formula & space group & case & measured & theory & remark & result \\
\hline
CuAgCeGe$_2$ & I$\bar{4}$m2, no. 119 & -0.5% biaxial strain parallel to (001) & - & PBEsol & - & maximum site-projected spin moment 0.718 μB \\
Cr$_3$Co$_2$Sr$_5$O$_{14}$ & P1, no. 1 & - & - & r2SCAN & - & maximum site-projected spin moment 3.050 μB \\
GaNi$_2$OsO$_6$ & P2$_1$/c, no. 14 & - & - & r2SCAN & - & maximum site-projected spin moment 2.070 μB \\
BiMn$_2$AgO$_4$ & P4/nmm, no. 129 & - & - & r2SCAN & - & maximum site-projected spin moment 4.370 μB \\
Co$_4$Bi$_2$O$_9$ & Pbam, no. 55 & - & - & r2SCAN & - & maximum site-projected spin moment 0.420 μB \\
VMoS$_2$Se$_2$ & P3m1, no. 156 & +2.4% (0001) biaxial strain, out-of-plane dimension fixed & - & LDA & - & maximum site-projected spin moment 0.815 μB \\
double perovskite OsLiBa$_2$O$_6$ & - & +1.5% biaxial strain parallel to (111) & - & PBEsol & doubtful: the smearing may have much effect on the result & maximum site-projected spin moment 0.000 μB \\
Bi$_{2}$FeAlS$_{6}$ & No. 146 & - & - & BLYP & - & maximum site-projected spin moment 3.469 μB \\
CeTe$_3$ & - & nanosheet, biaxially strained in plane by +1% & - & LDA & - & maximum site-projected spin moment 0.638 μB; strain energy per atom 2.812 meV/atom; mean in-plane stress (σ$_{xx}$ + σ$_{yy}$)/2 (negative in compression) 2.017 N/m \\
CrIn$_2$RbF$_{10}$ & Pmma, no. 51 & - & - & PBE+U & - & maximum site-projected spin moment 2.920 μB \\
CuVCl$_2$F & P2/m, no. 10 & - & - & r2SCAN & not the ground state & maximum site-projected spin moment 2.654 μB \\
NiTiLa$_2$O$_6$ & Fm$\bar{3}$m, no. 225 & - & NiTiLa2O6 (P21/c): ordered moment 2.05 μB (for Ni, 1.5 K, neutron powder diffraction) & vdW-DF-cx & - & maximum site-projected spin moment 1.509 μB \\
Li4CuCoO4 & P2/m & -1% biaxial strain in the (001) plane & - & PBE & - & maximum site-projected spin moment 0.963 μB; strain energy per atom 1.629 meV/atom; direction-averaged in-plane stress σ$_{ip}$ (positive for tension) -2.389 GPa \\
fcc Fe & - & - & ordered moment 0.7 μB (γ, for Fe, neutron diffraction); Fe (Im-3m): transverse speed of sound 3230 m/s (from measured elastic properties), Debye temperature 470 K (compiled low-temperature limit) & PBE & - & maximum site-projected spin moment 1.079 μB; polycrystalline transverse sound velocity 4.019 km s⁻¹; Debye temperature from elastic constants 601.5 K \\
CuLi$_2$O$_2$ & Immm, no. 71 & - & ordered moment 0.963 μB (orthorhombic Immm, single crystal, for Cu, 2 K, single-crystal neutron diffraction) & r2SCAN & - & maximum site-projected spin moment 0.641 μB \\
BaCaFeNbO6 & F-43m & lattice parameters set to SrCaFeNbO6 values & - & LAK & - & maximum site-projected spin moment 4.168 μB \\
Mn3TeO6 & R-3 & -2.25% biaxial strain in the (11-20) plane, other dimensions held & - & LDA+U & not the ground state & maximum site-projected spin moment 4.487 μB \\
GdTeF & Pnma, no. 62 & - & - & PBE+U & - & maximum site-projected spin moment 6.870 μB \\
AlMnF$_5$ & Cmcm, no. 63 & ferromagnetically ordered & AlMnF5 (phase not stated): ordered moment 4.05 μB (for Mn, 1.2 K) & PBEsol & - & maximum site-projected spin moment 4.478 μB \\
Co$_2$EuC$_2$ & I4/mcm, no. 140 & - & - & PBE+U & - & maximum site-projected spin moment 6.690 μB \\
Cs2TiPCl & P-6m2 & - & - & HSE06 & - & maximum site-projected spin moment 1.309 μB \\
RhMnNaF$_6$ & P4$_2$nm, no. 102 & - & - & r2SCAN & - & maximum site-projected spin moment 4.590 μB \\
ScGdO$_3$ & P3m1, no. 156 & - & - & WC & - & maximum site-projected spin moment 6.886 μB \\
LiFeF4 & I41/amd & - & - & PBE0 & not the ground state & maximum site-projected spin moment 4.352 μB \\
FeBi$_2$ScO$_6$ & R3, no. 146 & [11$\bar{2}$0], [0001] shear strain component = +6.75% & - & PBEsol0 & not the ground state & maximum site-projected spin moment 3.959 μB \\
MnZrO3 & R-3 & - & - & SCAN & - & maximum site-projected spin moment 4.490 μB \\
Ga$_4$NiLi & I4/mcm, no. 140 & - & - & PBE & - & maximum site-projected spin moment 0.000 μB \\
ZrCrAgS$_4$ & P2/m, no. 10 & - & - & HSEsol & - & maximum site-projected spin moment 3.097 μB \\
Mn$_2$BaAs$_2$ & I4/mmm, no. 139 & - & ordered moment 3.88 μB (tetragonal ThCr2Si2-type, for Mn, 10 K, neutron powder diffraction) & PBEsol & - & maximum site-projected spin moment 3.203 μB \\
CrNaTe$_2$ & R$\bar{3}$m, no. 166 & - & - & PBE & - & maximum site-projected spin moment 3.093 μB \\
MnFeCr4S8 & F-43m & -3% uniaxial strain along [110] & - & PBEsol & not the ground state & maximum site-projected spin moment 3.900 μB; strain energy per atom 4.141 meV/atom; tension-positive uniaxial stress -2.453 GPa \\
Au$_4$MnV$_3$O$_{12}$ & Cm, no. 8 & - & - & PBE+U & - & maximum site-projected spin moment 4.250 μB \\